crystal & symmetry & case & method & remark & result & lab value \\
\hline
LaFeO3 & Pm-3m & - & DFT (PBE) & - & electronic density of states near the Fermi level (within about 0.2 eV) 0.445 states/eV per atom; spin polarization near EF -56.05 %; maximum local spin moment 2.742 μ_B & LaFeO3 (orthorhombic perovskite, Pnma): ordered moment = 3.9 μB (for Fe) \\
TiO2 & Fm-3m & lattice fixed to that of HfO2 & LAK & - & elastic stiffness c11 443.9 GPa; elastic stiffness c12 -16.22 GPa; elastic stiffness c44 -3.22 GPa & - \\
InMnO3 & P63/mmc & collinear AFM, moments changing sign from one (0001) plane to the next & DFT (PBEsol) & - & cell volume per atom 11.5 A^3/atom & - \\
Ge3Bi2Te6 & R3m & +0.5% biaxial strain in the (0001) plane & DFT-LDA & - & calculated energy gap 0.00 eV & unstrained Ge3Bi2Te6 (R-3m): band gap = 0.24 eV (0 K) \\
HfZr4O10 & I4/mmm & - & SevenNet-l3i5+D3(BJ) (machine-learned potential) & without LO-TO splitting & highest optical phonon frequency at Γ 674 cm^-1 & - \\
ZrTiN2 & P4/mmm & -1.5% uniaxial strain along [001] & DFT (PBEsol) & - & cell volume per atom 10.6 A^3/atom & - \\
MnTe & P63/mmc & under biaxial strain of -1% in the (0001) plane & DFT (PBEsol) & - & average Fermi velocity 3.209 10⁵ m/s; maximum local spin moment 3.531 μ_B; strain energy 1.299 meV/atom; mean in-plane stress σ∥ (positive = tensile) -0.725 GPa & MnTe (P63/mmc): ordered moment = 4.62 μB (for Mn, at 2 K, by neutron diffraction, on a single crystal) \\
Ge2C3 & R3m & at 2 GPa & DFT-LDA & - & cell volume per atom 10.5 A^3/atom & - \\
Cs2PbO3 & Cmc21 & - & DFT (PBEsol) & - & electron effective mass m* 0.45 m_e & - \\
Hf2ZrS2Se4 & - & sheet & HSE06@PBE & - & calculated energy gap 1.67 eV & - \\
Ba2CrReO6 & Fm-3m & - & DFT (PBEsol) & doubtful & net magnetic moment μ 0.10 μB/atom & - \\
LaVO3 & Pm-3m & - & DFT (PBEsol) & - & a-axis lattice constant 3.839 Å; density ρ 6.981 g/cm³; avg. NN distance rNN 2.078 Å & a = 3.91 Å (diffraction) \\